Li2EuGeS4 in I-42m, #121 | optB86b-vdW | formation energy -1.31 eV/atom
EuSe2 in I4/mcm | PBEsol (remark: in its own antiferromagnetic order) | magnetic moment 0.00 μB/atom [measured: saturation moment per atom = 2.333 μB (tetragonal, single crystal, in a saturating field, 2 K, isothermal magnetisation)]
CsH2PO4 (caesium dihydrogen phosphate) in P21/m, #11 | BLYP | formation energy -1.80 eV/atom [measured: formation enthalpy = -374 kcal/mol, or -2.027 eV/atom (298 K)]
hexagonal dipalladium silicide | r²SCAN | formation energy -0.68 eV/atom [measured: formation enthalpy = -240 kJ/mol (298 K)]
L10 PtHg | HSE06, corrected for spin-orbit coupling | formation energy -0.13 eV/atom
B2 PdAl in Pm-3m | r2SCAN0 | formation energy -1.07 eV/atom [measured: PdAl (phase not stated): formation enthalpy = -180 kJ/mol]
dysprosium gallium garnet (DyGG), structure relaxed with D3-corrected HSE06 | HSE06 (remark: of the electrons alone, at long wavelengths) | refractive index 1.92 | birefringence 0.000
yttrium gallium garnet (YGG) | rev-vdW-DF2 | bulk modulus 163 GPa [measured: bulk modulus = 175 GPa (garnet, single crystal, from measured elastic constants, Brillouin scattering)]
Ti3O5(OH)2 (protonated trititanate) in C2/m, #12 | vdW-DF-cx | volume 11.6 Å³/atom [measured: volume = 11.31 Å³/atom (300 K, diffraction)]
KTaO3 in Pm-3m | HSE06, corrected for spin-orbit coupling | calculated least direct gap 4.02 eV [measured: smallest direct gap = 4.35 eV (single crystal, spectroscopic ellipsometry)]
β-Bi2Mo2O9 | rVV10 | volume 15.2 Å³/atom [measured: volume = 14.81 Å³/atom (diffraction)]
bromargyrite (silver monobromide) | r2SCAN+rVV10 | calculated least direct gap 3.26 eV [measured: AgBr (phase not stated): smallest direct gap = 4.44 eV (4.2 K, exciton peak plus binding energy, optical absorption)]
orthorhombic europic fluoride | r2SCANh | volume 12.7 Å³/atom [measured: volume = 12.74 Å³/atom (diffraction)]
V5Ge3 in I4/mcm, #140 | r²SCAN | cohesive energy 4.80 eV per atom
CuH (cuprous hydride) in P63mc, #186 | r²SCAN | elastic constant C66 36.6 GPa
A15 Ti3Ir | PBE | volume 15.8 Å³/atom [measured: volume = 15.64 Å³/atom (diffraction)]
NaVSi2O6 in C2/c, #15 | LDA | spin moment of V 1.43 μB
trigonal lithium metaniobate | rev-vdW-DF2 | elastic constant C33 230 GPa | elastic constant C44 59.3 GPa | elastic constant C66 69.1 GPa [measured: C33 = 245 GPa (trigonal, single crystal, 298 K), C44 = 60 GPa (trigonal, 298 K), C66 = 72.977 GPa (single crystal, constant electric field, ultrasonic)]
Mn3O4 (manganomanganic oxide) in I41/amd, #141 | RPBE (remark: without LO-TO splitting) | highest zone-center phonon 572 cm-1 [measured: highest zone-centre phonon = 660 cm⁻¹ (tetragonal spinel, single crystal, 300 K, Raman scattering)]
KAg2SbS4 in I-42m, #121 | PBE | calculated band gap 0.54 eV
MnB4 in P21/c | r2SCAN+D4 | formation energy -0.26 eV/atom
hcp Tc in P63/mmc | SCAN | bulk modulus 332 GPa [measured: bulk modulus = 281 GPa]
scheelite-type BaWO4 in I41/a | RPBE | lattice constant a 5.773 Å | lattice constant c 13.174 Å [measured: a = 5.614, c = 12.715 Å (tetragonal)]
Mo5Ge3 in P63/mcm, #193 | revPBE+D3 | magnetic moment 0.00 μB/atom
ZnTe (zinc telluride) | r²SCAN | volume 28.7 Å³/atom [measured: volume = 28.22 Å³/atom (diffraction)]
NaInTe2 in I4/mcm, on the r2SCAN+rVV10 structure | evGW0 | calculated band gap 1.78 eV
α-VIr | BLYP | lattice constant a 5.887 Å | lattice constant b 6.853 Å | lattice constant c 2.857 Å [measured: a = 5.791, b = 6.756, c = 2.796 Å (diffraction, on the paper's own axes)]
LuFe2O4 in R-3m, #166 | HSE06+D3 (remark: D3 may have made this false) | calculated least direct gap 1.66 eV [measured: band gap = 0.5 eV (optical spectroscopy)]
BaLa2In2S7 in Pbam, #55 | vdW-DF-cx | lattice constant a 11.507 Å | lattice constant b 12.286 Å | lattice constant c 4.055 Å
L21 Ni2TiIn | PBEsol | formation energy -0.38 eV/atom [measured: formation enthalpy = -114 kJ/mol (by high-temperature direct reaction calorimetry)]
rutile nickelous fluoride | vdW-DF3-opt2 | calculated band gap 1.21 eV [measured: band gap = 9.0 eV]
LiI (lithium iodide) in Fm-3m, #225 | PBE | volume 27.3 Å³/atom [measured: volume = 27.00 Å³/atom (diffraction)]